crystal  space group  lab value  functional  largest spin moment on one atom [μB]
Ag2MnSiS4  I-42m  -  DD-r²SCANH  4.510
Sr2Fe3O3Se2  Pbam  ordered moment 3.47 μB (for Fe, 2 K, neutron powder diffraction)  HSE  3.494